Calculated properties

| Crystal | Space group | Case | Theory | Remark | Result | experiment |
|---|---|---|---|---|---|---|
| C5H5NO3S | P21/c | - | LAK | - | calculated direct band gap 3.251 eV | - |
| Co2AlSi | Fm-3m | spins alternating (111) planes | DFT (PBEsol) | - | density of states N(E) averaged over approximately E_F ± 0.4 eV 0.764 states/eV per atom; largest atomic spin magnetic moment 0.000 Bohr magnetons; ΔE vs. the FM-initialized calculation 31.18 meV per Co atom | - |
| Fe5Ru4Si3 (iron ruthenium silicide) | No. 44 | - | SevenNet-0 (machine-learned potential) | - | cell volume per atom 12.4 Å^3/atom | - |
| ZrRh2Ga intermetallic | No. 225 | - | hybrid DFT (HSE06) | doubtful: it includes the strain energy of another functional's geometry | E_f -1.09 eV/atom | - |
| Cu2CrCl6 (copper chromium chloride) | No. 146 | - | SevenNet-l3i5 (machine-learned potential) | doubtful: it includes the strain energy of another functional's geometry | E_f -0.74 eV/atom | - |
| Mg4ZrAg5 intermetallic | No. 123 | biaxial ε_∥ = -1%, (110) plane | DFT (r2SCAN) | - | lattice parameter a 3.170 angstrom; unit-cell parameter c 17.99 angstrom; volumetric mass density 6.686 g/cm^3; mean distance to the closest neighbouring atom 2.839 angstrom; minimum first-shell distance around Ag 2.819 angstrom; distance from silver to the furthest atom in its first coordination sphere 3.497 angstrom | - |
| CaTiPb2O6 (calcium titanium lead oxide) | No. 99 | biaxial ε_∥ = -0.75%, (001) plane | GW (G0W0 from PBE) | - | calculated E_g 1.45 eV | - |
| InTaO4 | Cmcm | -2.4% biaxial strain in the (001) plane | optB88-vdW | - | cell volume per atom 14.7 Å^3/atom | unstrained InTaO4 (P2/c): volume 11.98 Å³/atom (diffraction) |
| Mn2SSe | No. 141 | - | TM | not the ground state | magnetization M 2.43 Bohr magnetons per atom | - |
| Cd5ZnSSe5 | No. 156 | - | TM | doubtful: it includes the strain energy of another functional's geometry | E_f -0.52 eV/atom | - |
| SiC2N4 | No. 224 | - | DFT (r2SCAN) | - | cell volume per atom 20.9 Å^3/atom | - |
| YNi4B (yttrium nickel boride) | No. 191 | biaxial ε_∥ = -0.5%, (0001) plane | DFT (PBEsol) | - | density of states N(E) averaged over approximately E_F ± 0.4 eV 0.575 states/eV per atom; E(ε) − E(0) 0.606 meV atom⁻¹; mean in-plane stress σ_∥ (positive = tensile) -1.460 GPa | - |
| C9H11ClN2O | No. 2 | pressurized to 0.5 GPa | r²SCAN+D3(BJ) | - | cell volume per atom 9.4 Å^3/atom | C9H11ClN2O (P-1) at ambient pressure: volume 10.41 Å³/atom (293 K, diffraction) |
| Ag6In2SnSb | P-6m2 | - | DFT (r2SCAN) | - | volumetric mass density 8.424 g/cm^3; mean distance to the closest neighbouring atom 2.766 angstrom; lattice parameter a 4.691 angstrom; unit-cell parameter c 11.56 angstrom; mean bond length between the Ag site and its 11 nearest neighbours 3.014 angstrom | - |
| D022 ZrAl3 | I4/mmm | - | DFT (PBEsol) | - | single-crystal elastic constant C13 48.16 GPa; single-crystal elastic constant C33 210.2 GPa; single-crystal elastic constant C44 93.63 GPa; Poisson's ratio (Hill) 0.182; longitudinal sound speed in the polycrystalline material 7.368 km s⁻¹; shear sound speed (polycrystalline) 4.592 km s⁻¹ | - |
| Li3AcSb2 (lithium actinium antimonide) | No. 164 | fixed Li3AcBi2 cell | DFT (PBEsol) | - | mean distance to the closest neighbouring atom 2.953 angstrom; mean bond length between the Sb site and its 4 nearest neighbours 2.857 angstrom | - |